DFT results

thortveitite-type indium germanate, Sr substituting for In, 1/6 substitution | DFT-PBEsol | total spin moment per cell 1 Bohr magnetons | largest single-site spin moment (m_max) 0.159 Bohr magnetons
WNb3HfC5 in R3m, Zr substituting for Hf, 1/4 substitution | PET-MAD-S 1.6 (machine-learned potential) (remark: doubtful: the cells may differ in a second way, such as a distortion that only some of them made, so their differences needn't come from the stated change) | substitutional energy 0.09 eV
Rh2PdSe4 in I4_1/amd, neutral missing Rh atom, simulation box of 28 atoms | DFT-r2SCAN | electronic DOS in a window of about ±0.4 eV centered on the Fermi energy 0.561 states/eV per atom
BaFeSi3 in I4mm | MACE-MPA-0 (machine-learned potential) (remark: without LO-TO splitting) | ω_max(Γ) 317 cm-1
Sn4NiPd2 in R-3m, Sb substituting for Sn (7-fold site), 1/16 substitution | MS-PBEl | electronic DOS in a window of about ±0.4 eV centered on the Fermi energy 0.381 states/eV per atom
SnPb3MgS5 in Cm, neutral native Pb interstitial, 30-atom cell, μ_i = μ_i(pure element) | r2SCAN+rVV10 | defect formation energy 2.49 eV
SrZnBiSb in I4/mmm, (100) surface, 9.0 Å film | DFT-PBEsol | E_vac − E_F 3.79 eV
CsRbNaYCl6 in F-43m | DFT-PBEsol | calculated band gap 5.06 eV
Y6C2NTe3 in C2/m, (010) face, t_film = 16.9 Å | DFT-PBEsol | electronic DOS in a window of about ±0.2 eV centered on the Fermi energy 0.336 states/eV per atom
InNbO4 (indium niobate) in P2/c, (010) face, t_film = 17.4 Å | DFT-HSE06 | average nearest-neighbor distance 1.935 Å | vertical distance between the film's topmost and bottommost nuclei 15.98 Å | shortest interatomic distance d_min 1.853 Å
Ga2B3N5 in Cm, Zn substituting for Ga (site 1 of 2), 1/6 substitution | CAM-B3LYP (remark: doubtful) | total spin moment per cell 0.000 Bohr magnetons | largest single-site spin moment (m_max) 0.001 Bohr magnetons
AlInMgTe4 in I-4, Hf substituting for In, 1/5 substitution | DFT-PBEsol | total spin moment per cell 0.943 Bohr magnetons | largest single-site spin moment (m_max) 0.426 Bohr magnetons
Al4Ru5Ta in P4/mmm, Cu substituting for Ru (next to 4 Al, 6 Ru and 4 Ta), 1/20 substitution | r2SCAN+rVV10 | electronic DOS in a window of about ±0.4 eV centered on the Fermi energy 0.503 states/eV per atom
GaCoRhMn in F-43m, (110) face, t_film = 8.2 Å | DFT-r2SCAN | E_vac − E_F 4.75 eV
MgSr2S3 in P-3m1, (10-10) face, t_film = 3.5 Å | DFT (LDA) | E_vac − E_CBM 2.75 eV
Hf6Zn5CoN2 in Cm, close pair | DFT-HSE06 (remark: doubtful: it includes the strain energy of another functional's geometry) | defect–defect interaction energy (negative if attractive) 0.412 eV
Al3V4 in I4/mmm, (100) face, t_film = 6.2 Å | DFT-PBEsol | electronic DOS in a window of about ±0.2 eV centered on the Fermi energy 0.895 states/eV per atom
Mn2Fe2Co in I4/mmm | DFT-PBEsol | electronic DOS in a window of about ±0.4 eV centered on the Fermi energy 1.197 states/eV per atom | spin polarization ratio near the Fermi energy 17.92 % | largest single-site spin moment (m_max) 2.546 Bohr magnetons
Y2C3N6 in C2/m | HSE12 | calculated widest gap in the density of states around E_F 3.993 eV | calculated energy gap between occupied and unoccupied states 3.993 eV
ZnCu2Mg4 in R-3m, (0001) face, t_film = 7.0 Å | DFT-HSE06 (remark: doubtful: it includes the strain energy of another functional's geometry) | surface formation energy 0.83 J/m^2
beta-indium monoselenide, Ru substituting for In, 1/16 substitution | HSE06+D3(BJ) | calculated widest gap in the density of states around E_F 0.342 eV | calculated energy gap between occupied and unoccupied states 0.000 eV; vs observed: undoped InSe (P63/mmc): band gap 1.34 eV (12 K, photoluminescence)
CuFrAs in C2/m, (110) face, t_film = 11.9 Å | TM | valence band maximum below the vacuum level 3.71 eV
ZnCoIrZr in F-43m, Fe substituting for Ir, 1/8 substitution | PBEsol+DMFT | largest persistent d-electron local moment in the paramagnet 0.304 Bohr magnetons | maximum instantaneous local moment of a d shell 1.705 Bohr magnetons
CoRe2O8 in P-3m1, sheet, 1 layer | r2SCAN+rVV10 | calculated band gap 0.00 eV
CuAg2Co2 in R3m, (11-20) face, t_film = 6.6 Å | DFT-r2SCAN | average nearest-neighbor distance 2.493 Å | vertical distance between the film's topmost and bottommost nuclei 5.759 Å | shortest interatomic distance d_min 2.286 Å
CaPtAl2 in R3m, (11-20) surface, 6.5 Å film | DFT-r2SCAN | E_vac − E_F 3.58 eV
HfB (hafnium monoboride) in Cmcm, (001) face, t_film = 11.2 Å | BEEF-vdW | electronic DOS in a window of about ±0.2 eV centered on the Fermi energy 0.583 states/eV per atom
SrO6Cl2 in Fdd2, S substituting for Cl, 1/8 substitution | DFT-HSE06 (remark: doubtful: it includes the strain energy of another functional's geometry) | substitutional energy -4.05 eV
RhPd3 in I4/mmm | DFT (LDA) | average Fermi velocity 2.500 10⁵ m/s | spin polarization ratio near the Fermi energy 1.59 % | largest single-site spin moment (m_max) 0.293 Bohr magnetons
ordered GaSe0.75S0.25 in Cm, atomically thin sheet, 1-layer-thick film | r2SCAN+D4 | electron effective mass 0.28 m0
GaIn3Se3S in P1 | PBE0 | calculated band gap 2.10 eV
Al4In2P3Sb3 in P3m1 | DFT (LDA) | K_0 61 GPa